Simulation summary

Task: estimate the LDA result for GaAlP₂ (P3m1) (at 8 GPa) (remark: without LO-TO splitting).
Answer: top zone-centre optical mode 496 1/cm

Task: estimate the PET-OMat-S (machine-learned potential) result for Bi₂VAsO₈ (I-4) (remark: without LO-TO splitting).
Answer: top zone-centre optical mode 774 1/cm

Task: estimate the PBE result for cubic molybdenum monocarbide (remark: without LO-TO splitting).
Answer: top zone-centre optical mode 376 1/cm

Task: estimate the r²SCAN+rVV10 result for 2H-molybdenum ditelluride (remark: without LO-TO splitting).
Answer: top zone-centre optical mode 292 1/cm
When it is measured, the highest zone-centre phonon is 290 cm⁻¹ (micro-Raman).

Q: What does PBE give for 1T-palladium ditelluride (biaxially strained by -1% in the (0001) plane) (remark: without LO-TO splitting)?
A: The top zone-centre optical mode is 180 1/cm.

Task: estimate the LDA result for B2 nickel monoaluminide (Pm-3m) (remark: without LO-TO splitting).
Answer: top zone-centre optical mode 309 1/cm

Q: What does PET-OMat-S (machine-learned potential) give for MnPtCu (P3m1) (remark: not the ground state; without LO-TO splitting)?
A: The top zone-centre optical mode is 251 1/cm.

Q: What does MACE-MPA-0 (machine-learned potential) give for Sc5InN6 (P2/m) (remark: without LO-TO splitting)?
A: The top zone-centre optical mode is 626 1/cm.